[DFT-PBE] monoclinic RbTlBi2O4 (space group C2): a = 7.818 Å, calculated density = 6.796 g cm⁻³, avg. NN distance r_NN = 2.276 Å, β (conventional cell) = 126.1 degrees, distance from oxygen to the closest atom in its first coordination shell = 2.111 Å
[DFT-PBEsol] tetragonal Ba8As4OH2 (space group I4/mmm), +0.5% uniaxial deformation along [001]: a = 5.006 Å, c = 35.68 Å, calculated density = 5.260 g cm⁻³, avg. NN distance r_NN = 2.807 Å, distance from barium to the closest atom in its first coordination shell = 2.503 Å, longest center-to-vertex distance in the Ba coordination polyhedron = 3.972 Å
[DFT-PBEsol] orthorhombic NaAgH2O2 (space group P2_12_12), +2% uniaxial deformation along [100]: a = 6.522 Å, cell parameter along the b axis = 6.706 Å, c = 2.942 Å, calculated density = 4.255 g cm⁻³, avg. NN distance r_NN = 1.391 Å, distance from sodium to the closest atom in its first coordination shell = 2.302 Å
[DFT-PBE] MgZn5O6 (space group R3), +2% biaxial strain in the (0001) plane: a = 5.808 Å, c = 15.54 Å, calculated density = 4.907 g cm⁻³, avg. NN distance r_NN = 2.013 Å, distance from oxygen to the closest atom in its first coordination shell = 2.001 Å, longest center-to-vertex distance in the O coordination polyhedron = 2.035 Å
[DFT-PBE] orthorhombic Sr2ZrO4 (space group Pbam), -0.5% (010) biaxial strain: a = 6.059 Å, cell parameter along the b axis = 10.41 Å, c = 3.387 Å, calculated density = 5.138 g cm⁻³, avg. NN distance r_NN = 2.233 Å, distance from strontium to the closest atom in its first coordination shell = 2.498 Å
[PBE+U] monoclinic FeZn2O3 (space group C2/c): a = 5.353 Å, cell parameter along the b axis = 9.270 Å, c = 5.346 Å, β (conventional cell) = 110.5 degrees
[DFT-PBE] rhombohedral RuCoSi4 (space group R-3m), at 12 GPa: a = 3.673 Å, c = 20.24 Å, calculated density = 5.737 g cm⁻³, avg. NN distance r_NN = 2.278 Å, distance from cobalt to the closest atom in its first coordination shell = 2.230 Å, longest center-to-vertex distance in the Co coordination polyhedron = 2.285 Å
[DFT-PBEsol] delafossite CuAlO2 (space group R-3m): a = 2.857 Å, c = 17.01 Å, calculated density = 5.075 g cm⁻³, avg. NN distance r_NN = 1.878 Å [experiment: a = 2.854, c = 16.926 Å (delafossite, single crystal, hexagonal setting, single-crystal X-ray diffraction), density 5.104 g/cm³ (rhombohedral, X-ray)]
[PBE+D3(BJ)] trigonal Al4TeSeS2 (space group P3m1), -1.5% uniaxial deformation along [1-100]: a = 3.686 Å, c = 16.19 Å, calculated density = 3.269 g cm⁻³, avg. NN distance r_NN = 2.429 Å, distance from sulfur to the closest atom in its first coordination shell = 2.350 Å, longest center-to-vertex distance in the S coordination polyhedron = 2.364 Å
[DFT-PBE] C15 TiCo2 (space group Fd-3m): a = 6.663 Å, calculated density = 7.444 g cm⁻³, avg. NN distance r_NN = 2.491 Å [experiment: a = 6.73 Å (C15)]
[DFT-PBE] tetragonal Sr2Fe2O5 (space group P4/mmm), ferromagnetic order: a = 5.557 Å, c = 3.725 Å, calculated density = 5.297 g cm⁻³, avg. NN distance r_NN = 2.046 Å
[DFT-PBE] trigonal CdHgZn2S4 (space group P3m1): a = 4.013 Å, c = 13.30 Å, calculated density = 5.122 g cm⁻³, avg. NN distance r_NN = 2.415 Å
[rev-vdW-DF2] tetragonal tin monoxide: a = 3.846 Å, c = 4.845 Å, calculated density = 6.244 g cm⁻³, avg. NN distance r_NN = 2.246 Å [experiment: a = 3.77 Å (tetragonal), density 6.45 g/cm³ (tP4)]
[DFT-PBE] trigonal ordered Sn0.25Si0.25Ge0.5 (space group P3m1): a = 4.174 Å, c = 13.73 Å, calculated density = 4.681 g cm⁻³, avg. NN distance r_NN = 2.510 Å
[DFT-PBE] rhombohedral Nb2CN (space group R-3m): a = 3.154 Å, c = 15.50 Å, calculated density = 7.900 g cm⁻³, avg. NN distance r_NN = 2.206 Å, distance from niobium to the closest atom in its first coordination shell = 2.178 Å, longest center-to-vertex distance in the Nb coordination polyhedron = 2.290 Å
[DFT (r2SCAN)] YNiC2 (space group Amm2), -2% biaxial strain in the (001) plane: a = 3.537 Å, cell parameter along the b axis = 4.400 Å, c = 6.072 Å, calculated density = 6.033 g cm⁻³, avg. NN distance r_NN = 1.817 Å, distance from nickel to the closest atom in its first coordination shell = 1.920 Å [experiment: YNiC2 (Amm2): a = 3.572, b = 4.507, c = 6.032 Å (single crystal, 320 K, single-crystal X-ray diffraction, on the paper's own axes)]
[DFT-PBEsol] monoclinic TiTa2Nb3N6 (space group Cm): a = 16.06 Å, cell parameter along the b axis = 3.073 Å, c = 5.319 Å, calculated density = 10.34 g cm⁻³, avg. NN distance r_NN = 2.144 Å, β (conventional cell) = 109.0 degrees
[DFT (r2SCAN)] Ta5NbN6 (space group Pmm2): a = 2.943 Å, cell parameter along the b axis = 8.662 Å, c = 5.097 Å, calculated density = 13.83 g cm⁻³, avg. NN distance r_NN = 2.224 Å
[PBE+D3(BJ)] rhombohedral PbZnSiS4 (space group R3m), -1.5% (0001) biaxial strain: a = 3.493 Å, c = 43.04 Å, calculated density = 4.698 g cm⁻³, avg. NN distance r_NN = 2.403 Å, distance from zinc to the closest atom in its first coordination shell = 2.228 Å, longest center-to-vertex distance in the Zn coordination polyhedron = 2.445 Å
[DFT (r2SCAN)] SiGe5N8 (space group Pm), +0.8% biaxial strain in the (001) plane: a = 8.033 Å, cell parameter along the b axis = 3.076 Å, c = 7.958 Å, calculated density = 4.920 g cm⁻³, avg. NN distance r_NN = 1.810 Å, distance from silicon to the closest atom in its first coordination shell = 1.735 Å
[DFT (r2SCAN)] monoclinic Nb3WC2 (space group Cm), +0.5% uniaxial deformation along [001]: a = 11.13 Å, cell parameter along the b axis = 3.107 Å, c = 5.421 Å, calculated density = 9.852 g cm⁻³, avg. NN distance r_NN = 2.163 Å, distance from carbon to the closest atom in its first coordination shell = 2.137 Å
[DFT-PBEsol] monoclinic ordered W0.5Mo0.5Si2 (space group P2), -1.5% (001) biaxial strain: a = 4.503 Å, cell parameter along the b axis = 7.804 Å, c = 6.648 Å, calculated density = 8.361 g cm⁻³, avg. NN distance r_NN = 2.562 Å, distance from silicon to the closest atom in its first coordination shell = 2.553 Å
[PBE+D3(BJ)] hexagonal ReAsF (space group P-6m2), at 1.5 GPa: a = 2.814 Å, c = 12.59 Å, calculated density = 10.77 g cm⁻³, avg. NN distance r_NN = 2.481 Å, distance from fluorine to the closest atom in its first coordination shell = 2.375 Å, longest center-to-vertex distance in the F coordination polyhedron = 2.375 Å
[DFT-PBEsol] cubic MgO (magnesium oxide) (space group Fm-3m), +3% (111) biaxial strain: a = 4.279 Å, calculated density = 3.419 g cm⁻³, avg. NN distance r_NN = 2.140 Å, distance from magnesium to the closest atom in its first coordination shell = 2.140 Å, longest center-to-vertex distance in the Mg coordination polyhedron = 2.140 Å, ε_⊥ (normal to the (111) plane) = -1.085 % [experiment: unstrained MgO (periclase, Fm-3m): density 3.56 g/cm³ (listed as specific gravity); unstrained MgO (rock salt, Fm-3m): a = 4.2 Å (powder XRD)]